| Crystal | Space group | System | Method | Remark | Result | experimental value |
|---|---|---|---|---|---|---|
| Zr₅AlSn₃ | No. 193 | - | r2SCAN meta-GGA | - | volume 22 Å³ per atom | volume = 21.16 Å³/atom (diffraction) |
| Ti₃W₂MoB₄ | No. 38 | - | r2SCAN meta-GGA | - | shear modulus 193 GPa; Young's modulus 466 GPa | - |
| Zn₄BeS₅ | No. 82 | anion: S | r2SCAN meta-GGA | - | energy of hydrolysis to H2S -1.35 eV per H₂O | - |
| calcium hafnate | No. 161 | ion: Cu, by: interstitial, directions: 1 | HSE06 (on a learned potential's structures, which DFT didn't relax again where its forces were small, with any size correction from that potential's own relaxations, and in HSE06's lattice) | - | migration barrier for interstitial Cu along the easiest path, by HSE06 0.923 eV | - |
| ZnAl₂SiN₄ | No. 121 | - | r²SCAN+rVV10 | - | volume 10 Å³ per atom | - |
| Zn₂AlO₂N(010) slab | No. 36 | - | band alignment in G0W0 (on r²SCAN's bands) | - | ionisation energy by G0W0 7.67 eV; electron affinity by G0W0 at the most stable face 3.92 eV | - |
| Hf₃N₂(001) slab | No. 71 | - | the study of adsorption in HSE06+D4 (starting from r²SCAN's structures) | - | adsorption energy of O by HSE06+D4 -2.90 eV | - |
| WCr47C48 | P-62m | - | r2SCAN meta-GGA | - | density 6.73 g/cm³; energy above competing phases 93 meV/atom; cohesive energy 5.51 eV/atom; states at Fermi level 0.29 per eV per atom | - |
| Fe₃Sb₂O₄Br₄ | No. 64 | - | r²SCAN+U+rVV10 | the magnetic order is undecided | largest atomic moment 3.30 μB; magnetisation 0.00 T; lead of parallel spins over the best other order -5 meV per magnetic atom | - |
| UAuGa₅ | No. 123 | - | r2SCAN meta-GGA | - | net magnetic moment 0.3 μB per atom | - |
| Mg₁₈Hg₁₇SnS₃₆ | No. 5 | - | r²SCANh | - | calculated band gap 1.1 eV | - |
| MnGe₂Te₄ | No. 166 | - | r²SCAN+rVV10 | - | largest atomic moment 3.91 μB; lead of parallel spins over the best other order -11 meV per magnetic atom | - |
| Zn₃WN₄ | No. 31 | neutral Zn vacancy, Zn-rich limit | r2SCAN meta-GGA | - | formation energy 4.9 eV | - |
| Y₁₂Cu₅In | No. 71 | - | GGA-PBEsol | - | mean energy of a set of vacancies 1.47 eV | - |
| MgHg₂Te₃ | No. 9 | - | QSGW with the vertex | - | band gap by QSGW with the vertex 1.37 eV; least direct gap by QSGW with the vertex 1.37 eV | - |
| Al₁₅VW₈O₄₈ | No. 149 | - | HSE06 hybrid DFT | - | calculated band gap 2.5 eV | - |